Calculated properties

WMoSi4 (space group C2/m), (100) surface, 11.7 Å film by PET-MAD-S 1.6 (machine-learned potential) → γ<sub>surf</sub> 2.1 J/m^2
Janus SnSSe (space group P3m1), sheet, 4 layers by PBE+D3 → conduction-band effective mass 0.36 m_0
In4GaAs2Sb3 (space group R3m), (11-20) surface, 8.9 Å film by DFT (PBE) → E<sub>vac</sub> − E<sub>VBM</sub> 4.6 eV
CsTlCl3 (space group Fm-3m) by PET-OMat-S (machine-learned potential) → enthalpy of formation -1.5 eV per atom
rhombohedral Ge1 Mg2 O6 Si1 (space group R3, rhombohedral), neutral germanium-site vacancy, pure-element reservoirs, 40-atom supercell by r2SCAN meta-GGA (remark: doubtful: it includes the strain energy of another functional's geometry) → defect formation energy 10.7 eV
tetragonal Pb4 Pt1 (space group P4/nbm, tetragonal) by r²SCAN+SOC → density of states within about 0.2 eV of the Fermi energy 0.475 states/eV per atom
trigonal Ga1 In1 P2 (space group P3m1, trigonal) by DFT (PBE) → calculated minimum direct band gap 0.492 eV; vs observed: Ga1 In1 P2 (alloy, F-43m): band gap 1.9 eV (295 K)
trigonal zinc silicon diphosphide (ZnSiP<sub>2</sub>) (space group P3m1, trigonal), (11-20) surface, 5.6 Å slab by DFT (PBEsol) → E<sub>vac</sub> − E<sub>F</sub> 5.5 eV
TaSi2 (space group Fddd), Zr substituting for Ta, 12.5% Zr by DFT (PBE) → density of states within about 0.4 eV of the Fermi energy 0.305 states/eV per atom
delafossite PdCoO<sub>2</sub> by DFT (PBEsol) → Fermi-surface average of v<sub>F</sub> 4.465 10⁵ m/s
orthorhombic cerium tritelluride (CeTe<sub>3</sub>) (space group Cmcm, orthorhombic) by PBE+D3(BJ) → atomic volume 30 Å^3/atom; vs observed: CeTe3 (Ama2): volume 31.13 Å³/atom (diffraction)
monoclinic hafnium titanate (HfTiO<sub>4</sub>) (space group C2/m, monoclinic), (100) surface, 10.3 Å slab by r²SCAN+rVV10 → γ<sub>surf</sub> 1.3 J/m^2
SnSiC2 (space group P3m1), Ga substituting for Si (site 4 of 4), 25% Ga by DFT (PBE) → lattice parameter a 3.370 Å, lattice parameter c 22.37 Å, average nearest-neighbor distance at the 4-coordinate dopant site 2.081 Å, per-atom volume change ΔV/V<sub>0</sub> 2.834 %
orthorhombic Ni1 Sn1 Ti2 (space group Ama2, orthorhombic), (100) surface, 6.8 Å slab by DFT (PBE) (remark: doubtful) → total density of states (TDOS) at E<sub>F</sub> 1.243 states/eV per atom
tetragonal C1 Ge2 Si1 (space group P-4m2, tetragonal), neutral antisite carbon on the silicon sublattice, pure-element reservoirs, 32-atom supercell by DFT (PBEsol) → defect formation energy 0.6 eV
cubic Cl6 Cs2 Ta1 (space group Fm-3m, cubic) by DFT (PBE) → lattice parameter a 10.62 Å, volumetric mass density 3.658 g/cm3, avg. NN distance r<sub>NN</sub> 2.721 Å, shortest nearest-neighbor distance 2.424 Å; vs observed: a = 10.329 Å (cubic K2PtCl6-type, 300 K, powder XRD)
C16 Al<sub>2</sub>Cu, (101) surface, 7.5 Å slab by DFT (PBEsol) → density of states within about 0.2 eV of the Fermi energy 0.330 states/eV per atom
Fe2Ni3 (space group C2/m) by r2SCAN meta-GGA → net magnetization 1.5 μB per atom; vs observed: Fe0.4Ni0.6 (alloy, Fm-3m): saturation moment per atom 1.5 μB (magnetisation)
trigonal C1 Hf1 W1 (space group P3m1, trigonal), (11-20) surface, 6.2 Å slab by DFT (PBEsol) → density of states within about 0.2 eV of the Fermi energy 0.634 states/eV per atom
orthorhombic Ag2 F5 Li3 (space group Immm, orthorhombic) by DFT (PBE) (remark: doubtful: it includes the strain energy of another functional's geometry) → enthalpy of formation -2.3 eV per atom
orthorhombic Mg2 Na4 S3 Se1 (space group Fmm2, orthorhombic) by DFT (PBEsol) → enthalpy of formation -1.1 eV per atom
monoclinic Ge1 O4 Si1 (space group P2<sub>1</sub>/c, monoclinic), neutral silicon-site vacancy, pure-element reservoirs, 36-atom supercell by DFT (PBEsol) → defect formation energy 14.6 eV
monoclinic Mo1 S2 Se2 W1 (space group Pm, monoclinic), two-dimensional (2D) nanosheet, 2L by PBE+D3(BJ) (remark: doubtful) → conduction-band effective mass 0.76 m_0
Hf2Zr2Se5Te3 (space group Pm), sheet, 1 layer by PBE+D3(BJ) (remark: doubtful: the k-mesh, or the interpolation on it, may be too coarse) → density of states within about 0.2 eV of the Fermi energy 0.162 states/eV per atom
rhombohedral Al3 In1 O6 (space group R3, rhombohedral), neutral aluminum-site vacancy (site 2 of 3), supercell of 40 atoms by DFT (PBEsol) → mean outward displacement of first-shell atoms from the defect site 0.175 Å, largest displacement of a host atom 0.200 Å
NiPS4 (space group C2/m) by rVV10 → lattice parameter a 10.81 Å, unit-cell parameter b 7.327 Å, lattice parameter c 5.904 Å, volumetric mass density 3.094 g/cm3, avg. NN distance r<sub>NN</sub> 2.109 Å, conventional-cell β 90.70 deg
monoclinic H2 Na1 O2 Rb1 (space group Pm, monoclinic), barium replacing rubidium, substitution level 1/6 by PBE+D3 (remark: doubtful: it includes the strain energy of another functional's geometry) → substitutional energy -1.5 eV
C38-type manganese aluminum germanide, (100) surface, 9.7 Å slab by DFT (PBE) → avg. NN distance r<sub>NN</sub> 2.509 Å, extent of the slab's atomic coordinates along the surface normal 8.121 Å, shortest nearest-neighbor distance 2.469 Å
tetragonal In1 La2 Ni2 (space group P4/mbm, tetragonal) by r2SCAN meta-GGA → lattice parameter a 7.627 Å, lattice parameter c 3.868 Å, volumetric mass density 7.528 g/cm3, avg. NN distance r<sub>NN</sub> 2.799 Å, shortest nearest-neighbor distance 2.535 Å; vs observed: a = 7.645, c = 3.891 Å (tetragonal Mo2FeB2 type, single crystal, powder XRD)
monoclinic Co1 Ni4 (space group C2/m, monoclinic) by WC (remark: doubtful: it includes the strain energy of another functional's geometry) → enthalpy of formation 0.0 eV per atom
K3Mg2CdF9 (space group P-3m1) by DFT (PBEsol) → calculated VBM–CBM gap 5.3 eV
B1 muriate of potash, (110) surface, 20.3 Å slab by r2SCAN meta-GGA → calculated VBM–CBM gap 5.2 eV; vs observed: bulk KCl (rocksalt, Fm-3m): band gap 8.4 eV